{"compound": "Sr₃SSe₂", "space_group": "Immm", "method": "PBEsol", "V/N [Å³ per atom]": 28.7}
{"compound": "BaAgAl6", "space_group": "P4/mmm", "method": "r²SCAN", "V/N [Å³ per atom]": 21.6}
{"compound": "A15 V₃Au", "method": "LDA", "V/N [Å³ per atom]": 13.6, "experiment": "V3Au (Pm-3m): volume = 15.57 Å³/atom (diffraction)"}
{"compound": "ordered InSe₀.₅S₀.₅", "space_group": "P3m1", "method": "r2SCAN+D3(BJ)", "V/N [Å³ per atom]": 27.9}
{"compound": "hexagonal InGaO₃", "system": "-0.8% biaxial strain in the (11-20) plane", "method": "optPBE-vdW", "V/N [Å³ per atom]": 12.0, "experiment": "unstrained InGaO3 (P63/mmc): volume = 11.42 Å³/atom (diffraction)"}
{"compound": "Y3RuAu2", "space_group": "P4/mmm", "method": "optB88-vdW", "V/N [Å³ per atom]": 21.9}
{"compound": "PtNi₃", "space_group": "R3̄m", "method": "HSE12", "V/N [Å³ per atom]": 12.9}
{"compound": "Hf₂RhCu₃", "space_group": "P4mm", "system": "at 16 GPa", "method": "r²SCAN", "V/N [Å³ per atom]": 14.0}
{"compound": "KLiTe", "space_group": "P-6m2", "method": "r2SCAN+D3(BJ)", "V/N [Å³ per atom]": 31.0, "experiment": "KLiTe (P4/nmm): volume = 30.12 Å³/atom (diffraction)"}
{"compound": "cubic BaZrO₃", "system": "-1% uniaxial strain along [001]", "method": "PBEsol", "V/N [Å³ per atom]": 14.5, "experiment": "unstrained BaZrO3 (Pm-3m): volume = 14.73 Å³/atom (diffraction)"}
{"compound": "zinc blende BeO", "system": "at 2 GPa", "method": "r²SCAN", "V/N [Å³ per atom]": 6.8, "experiment": "BeO (P63mc) at ambient pressure: volume = 6.90 Å³/atom (diffraction)"}
{"compound": "Fr₂CuAgO₄", "space_group": "Amm2", "system": "+3% uniaxial strain along [100]", "method": "HSE06", "V/N [Å³ per atom]": 24.9}
{"compound": "GeSi5", "space_group": "Imm2", "system": "-2.25% uniaxial strain along [010]", "method": "PBEsol", "V/N [Å³ per atom]": 20.2}
{"compound": "Sr2PdGe", "space_group": "Amm2", "method": "r²SCAN", "V/N [Å³ per atom]": 29.0}
{"compound": "TiO₂-II", "space_group": "Pbcn", "system": "-0.5% biaxial strain in the (001) plane", "method": "r²SCAN", "V/N [Å³ per atom]": 10.2, "experiment": "unstrained TiO2 (P42/mnm): volume = 10.40 Å³/atom (diffraction)"}
{"compound": "LiBC₄As₄", "space_group": "P4̄3m", "method": "B3LYP", "V/N [Å³ per atom]": 31.9}
{"compound": "CuInSO", "space_group": "C2/m", "method": "PBEsol", "V/N [Å³ per atom]": 17.4}
{"compound": "β-Sn", "space_group": "I4₁/amd", "method": "r²SCAN", "V/N [Å³ per atom]": 27.6, "experiment": "volume = 27.05 Å³/atom (diffraction)"}
{"compound": "NaSrSb", "space_group": "F4̄3m", "method": "PBEsol+D3", "V/N [Å³ per atom]": 35.3}
{"compound": "HfFe₅", "space_group": "F4̄3m", "system": "at 2.5 GPa", "method": "PET-OMat-S (machine-learned potential)", "V/N [Å³ per atom]": 12.7}
{"compound": "TaCuGa₂", "space_group": "P4/mmm", "method": "LDA", "V/N [Å³ per atom]": 14.0}
{"compound": "Sc₂Ni₃Pt", "space_group": "R3̄m", "method": "HSE06", "V/N [Å³ per atom]": 14.4}
{"compound": "HfRuIr₆", "space_group": "P4/mmm", "method": "vdW-DF", "V/N [Å³ per atom]": 15.5}
{"compound": "RbLiS", "space_group": "F4̄3m", "method": "r²SCAN", "V/N [Å³ per atom]": 30.0, "experiment": "RbLiS (P4/nmm): volume = 23.67 Å³/atom (diffraction)"}